| Formula | Space group | System | Functional | Remark | Result | measured |
|---|---|---|---|---|---|---|
| Ga3AlN4 | No. 8 | - | PBEsol | doubtful | static dielectric constant 12.2 | - |
| SnPtS2Se2 | P-3m1 | - | rev-vdW-DF2 | without LO-TO splitting | highest zone-center phonon 311 cm-1 | - |
| Ga2SeTe2 | No. 44 | +3% biaxial strain in the (001) plane, other dimensions held | LC-ωPBE | - | computed smallest direct gap 6.324 eV | unstrained Ga2SeTe2 (defect zincblende, vacancies without long-range order, F-43m): band gap = 1.27 eV (optical transmission and reflectance) |
| TiVCo2Bi2 | P-4m2 | - | r2SCAN | doubtful | formation energy -0.05 eV/atom | - |
| RbMgAsBr3Cl3 | No. 1 | - | HSE06 | - | volume 32.8 Å³/atom | - |
| TlPbTeBr | No. 160 | - | rSCAN | - | hole mass (harmonic mean over directions) 0.407 m_e | - |
| GaTaO4 (gallium orthotantalate) | No. 65 | - | HSE06 | - | computed band gap 3.58 eV | GaTaO4 (P2/c): band gap = 4.61 eV (powder, diffuse reflectance) |
| HgGaAsS | No. 160 | - | HSE06 | - | formation energy -0.39 eV/atom | - |
| Zr3TiCo4Si4 | No. 107 | - | SevenNet-0 (machine-learned potential) | - | bulk modulus 156 GPa | - |
| Ga2Al2As3Sb | C2 | -3% biaxial strain in the (001) plane | HSE06 | - | longest distance from Sb to its first shell of neighbours 2.610 Å; strain normal to the (001) plane 2.249 % | - |
| Sc2NiIn | No. 123 | - | MACE-MPA-0 (machine-learned potential) | without LO-TO splitting | highest zone-center phonon 207 cm-1 | - |
| SrRu2O6 | No. 162 | +1.6% biaxial strain in the (10-10) plane | GAM | - | energy relative to the unstrained cell 2.247 meV/atom; mean in-plane stress, positive in tension 1.881 GPa | - |